Calculated properties

Task: estimate the optB88-vdW result for Cd3ZnSeTe3 [Pmm2, No. 25].
Answer: theoretical E_g 0.50 eV

Experimentally, unstrained BaF2 (Fm-3m) has a band gap of 10.5 eV.
Task: estimate the optB88-vdW result for frankdicksonite (BaF2) ((110) biaxial strain, ε_∥ = +1.6%, ε_⊥ = 0).
Answer: theoretical E_g 6.54 eV

Q: What does PBEsol give for TaNb4W [C2/m, No. 12]?
A: The theoretical E_g is 0.00 eV.

Task: estimate the r²SCAN+SOC result for Ba2SrIn [P4/mmm, No. 123].
Answer: theoretical E_g 0.00 eV

Q: What does HSE06 give for In2Al4N3As3 [P3m1]?
A: The theoretical E_g is 0.00 eV.

Q: What does rMS-RPBEl give for PdCuAl2 [P4/mmm, No. 123] (lattice fixed to that of PdCuZn2)?
A: The theoretical E_g is 0.00 eV.

Task: estimate the HSE06 result for KNaAg2Se2 [P-3m1].
Answer: theoretical E_g 0.92 eV

Task: estimate the PBEsol+D3 result for CsLiZnO2 [P3m1, No. 156].
Answer: theoretical E_g 1.98 eV